DFT results

* IrNi6Cu in P4/mmm: HSE06 hybrid DFT net magnetization 0.76 μ_B/atom
* Na4Y2ScInS8 in C2/m: B1WC computed lowest direct band-gap energy E_dir 2.168 eV
* Hf3Nb3N4O6 in Amm2: r2SCAN meta-GGA computed bandgap energy 0.00 eV
* TaAlN in P4/nmm: optB88-vdW DOS within ~0.2 eV of EF 0.379 states/eV per atom
* KGdTe2 in R-3m, +0.5% uniaxial strain parallel to [1-100]: DFT (PBEsol) c-axis lattice parameter 24.23 Å, calculated density 5.364 g/cm3, mean NN distance 3.189 Å, shortest Te–X distance (X in the first shell) 3.092 Å, longest center-to-vertex distance in the Te coordination polyhedron 3.480 Å, average Poisson strain -0.140 % [experiment: unstrained KGdTe2 (R-3m): a = 4.497, c = 24.433 Å (diffraction)]
* NaSrHgBi in F-43m, -3% biaxial strain in the (001) plane: DFT (PBEsol) volume 28.4 A^3/atom
* ordered BiTa0.5Nb0.5O4 in P2/c: SevenNet-l3i5+D3(BJ) (machine-learned potential) isotropic shear modulus μ (Hill approximation) 32.42 GPa, E_VRH 89.50 GPa, polycrystalline Poisson's ratio ν (Hill average) 0.381, polycrystalline longitudinal sound velocity 4.838 km s⁻¹, speed of sound (shear waves, polycrystal) 2.125 km s⁻¹, elastic-constant Debye temperature TD 284.6 K
* W4Ru2CoCu in Amm2, -2% uniaxial strain parallel to [001]: r2SCAN meta-GGA DOS within ~0.2 eV of EF 0.651 states/eV per atom, uniaxial stress (+ tensile, − compressive) -6.348 GPa
* Au2SiSe2S in Cmc21: HSE06 hybrid DFT (remark: doubtful: it relaxed to a cell whose proportions differ from the given one's by over 8%) computed bandgap energy 2.42 eV
* HfGeO4 in I41/a, -1.2% biaxial strain in the (110) plane: PET-OMAD-S (machine-learned potential) volume 10.1 A^3/atom [experiment: unstrained HfGeO4 (I41/a): volume = 10.34 Å³/atom (diffraction)]
* Tl2PbZn2S4 in C2/m, with the lattice vectors of Cs2PbZn2S4: r2SCAN meta-GGA computed bandgap energy 1.77 eV
* TaNb2N3 in Immm, P = 3 GPa: r2SCAN meta-GGA a-axis length 3.103 Å, cell length b 4.389 Å, c-axis lattice parameter 9.388 Å, calculated density 10.62 g/cm3, mean NN distance 2.169 Å, shortest N–X distance (X in the first shell) 2.138 Å